crystal  space group  system  functional  remark  result  measured
Ni₅Ba₆O₁₅  R32, rhombohedral  -  r2SCAN meta-GGA  -  lattice constant a 9.930 Å; lattice constant c 12.73 Å; density 6.218 g/cm³; mean distance to the nearest neighbour 2.037 Å  a = 9.889, c = 12.867 Å
SOF2  P21/c  at 1 GPa  PET-OMat-S+D3(BJ) (machine-learned potential)  -  volume 15.4 Å³/atom  -
ScHfNi4Al2  P-6m2  -  HSE06 hybrid DFT  -  density of states within about 0.2 eV of the Fermi level 0.558 states/eV per atom; shear modulus (Hill average) 50.08 GPa; Young's modulus (Hill average) 134.5 GPa; elastic constant C11 227.2 GPa; elastic constant C12 112.5 GPa; elastic constant C13 103.1 GPa  -
Co3CuAl4  Pmmm  -  DFT (PBEsol)  -  net moment 0.05 μB/atom  -
C₆H₁₈Cr₂N₁₂  R3̄, rhombohedral  under uniaxial strain of +1.6% in the [11̄00] direction  vdW-DF-C09  -  calculated band gap 1.84 eV  -
Cu6Si2O7  P2/c  -  r2SCAN meta-GGA  -  volume 11.4 Å³/atom  -
Co₄Ir₂MoTa  Amm2, orthorhombic  -  DFT (PBEsol)  -  density of states within about 0.2 eV of the Fermi level 0.780 states/eV per atom; spin polarisation near the Fermi level 2.29 %; shear modulus (Hill average) 158.2 GPa; Young's modulus (Hill average) 404.7 GPa; largest spin moment on one atom 0.192 μB; Poisson's ratio (Hill average) 0.279  -
2H-CuAlO2  P63/mmc  +2.4% uniaxial strain along [11-20]  vdW-DF-C09  -  energy relative to the unstrained cell 4.801 meV/atom; uniaxial stress, positive in tension 6.184 GPa  -
Ti4NbCu3  P4/mmm  -  MACE-MPA-0 (machine-learned potential)  doubtful: it relaxed to a cell whose proportions differ from the given one's by over 8%  volume 15.3 Å³/atom  -
Si3As4  P-43m  -  PET-OMat-S (machine-learned potential)  -  shear modulus (Hill average) 39.92 GPa; Young's modulus (Hill average) 96.32 GPa; elastic constant C11 89.24 GPa; elastic constant C12 37.38 GPa; elastic constant C44 53.31 GPa; Poisson's ratio (Hill average) 0.206  -
LaPd2Ga  P63/mmc  -  DFT (PBEsol)  -  volume 19.9 Å³/atom  -
InAu₂Pd  P3m1, trigonal  -  WC  -  calculated band gap 0.00 eV  -
InSb (indium(III) antimonide)  Pmna, orthorhombic  under uniaxial strain of +3% in the [001] direction  v2-sregTM  -  density of states within about 0.4 eV of the Fermi level 0.548 states/eV per atom  -
cubic perovskite cesium cadmium fluoride  Pm3̄m, cubic  -  DFT (PBEsol)  doubtful  hole mass (harmonic mean over directions) 1.051 m_e  -
Ni₃Co₃IrMo  P4̄m2, tetragonal  -  MACE-MPA-0 (machine-learned potential)  -  bulk modulus 217 GPa  -
MgGeS2  P4/mmm  -  PET-MAD-S 1.6 (machine-learned potential)  -  volume 19.0 Å³/atom  -
wurtzite magnesium telluride  -  -4.5% uniaxial deformation along [112̄0], cell otherwise fixed  r²SCAN0  -  calculated smallest direct gap 4.452 eV; energy relative to the unstrained cell 13.30 meV/atom; uniaxial stress, positive in tension -2.897 GPa  unstrained MgTe (β, wurtzite, P63mc): band gap = 3.49 eV (direct)
C₁₀H₈N₂O₂S  P1̄, triclinic  -  DD-RSH-CAM  -  calculated smallest direct gap 4.996 eV  -
Sn₆S₂SeTe₃  C2/m, monoclinic  -  optB88-vdW  -  calculated band gap 0.00 eV  -
AlY₃Te₆  R3̄, rhombohedral  4 GPa  HSE06 hybrid DFT  -  volume 29.5 Å³/atom  -
Rh7Li  Fm-3m  -  HSE12s  -  calculated band gap 0.00 eV  -
VCsSe₂  C2/c, monoclinic  AFM, alternating (110) planes  HSE06 hybrid DFT  doubtful: a missing or small moment may come from starting with too little spin, or none  largest spin moment on one atom 0.001 μB  -
cubic CsPbCl3  Pm-3m  +0.5% biaxial strain in the (001) plane  DFT (PBEsol)  -  volume 35.7 Å³/atom  unstrained CsPbCl3 (Pm-3m): volume = 35.22 Å³/atom (diffraction)
SnCd₄Se₅  I4/mmm, tetragonal  under uniaxial strain of +1.5% in the [110] direction  BEEF-vdW  -  density of states within about 0.2 eV of the Fermi level 0.152 states/eV per atom; energy relative to the unstrained cell 1.008 meV/atom; uniaxial stress, positive in tension 1.008 GPa  -